Computed values

Crystal  Symmetry  System  Functional  Remark  Result  experiment
Ag₂S  #19  (001) surface, film thickness 10.6 Å  r²SCAN+D4  -  electron affinity 5.1 eV  Ag2S (P21/c): electron affinity 3.66 eV
Rb3AuSn4  Pmmn  Hg substituting for Au, 1 in 4  r2SCAN  -  lattice constant a 7.211 Å; lattice constant b 13.31 Å; lattice constant c 6.625 Å; mean distance from the doped site to its 4 nearest neighbours 2.892 Å; change in volume per atom 0.062 %  -
Ba₂PtSi  #160  (11-20) surface, film thickness 4.3 Å  BEEF-vdW  -  calculated band gap 0.0 eV  -
ordered Ga₀.₅Al₀.₅As₀.₅Sb₀.₅  #156  -  PBEsol0  doubtful: the run may have ended in a false, metastable or unconverged electronic or spin state  calculated widest gap near the Fermi level 0.841 eV; calculated gap between filled and empty levels 0.841 eV  -
In₂Ir₂Sr  #139  Ge_In, site fraction 1/10  HSE06  -  substitution energy -0.3 eV  -
TaNbC2  P-3m1  -  r2SCAN  -  lattice constant a 3.698 Å; lattice constant c 8.857 Å  -
Cd₅HgSSe₅  #146  Al_Cd (site 2 of 3), site fraction 1/10  HSE06  -  calculated widest gap near the Fermi level 1.122 eV; calculated gap between filled and empty levels 0.000 eV  -
C₅TaTi₄  #87  -  HSE06  -  density of states within about 0.4 eV of the Fermi level 0.154 states/eV per atom  -
ordered MoS₀.₅Se₁.₅  #26  -  HSE06+D3  -  calculated band gap 1.4 eV  -
AgSCO3F3  R-3  sheet, 1 layer  PBEsol+D3(BJ)  -  calculated band gap 2.7 eV  -
C40 Si₂Ti  -  -  vdW-DF-cx  doubtful: it includes the strain energy of another functional's geometry  formation energy -0.6 eV per atom  Si2Ti (Fddd): formation enthalpy -160 kJ/mol (mass spectrometry)
LiAgAl2Se4  I-4  neutral Al vacancy (site 2 of 2), 32-atom cell, from the pure elements  PBEsol  doubtful  formation energy 4.9 eV  -